Computed values

Q: What does SevenNet-0 (machine-learned potential) give for θ-aluminum(III) oxide [C2/m] (-0.5% uniaxial strain along [010])?
A: The volume is 9.6 A^3/atom.
Experiment gives unstrained Al2O3 (C2/m) a volume of 9.37 Å³/atom (diffraction).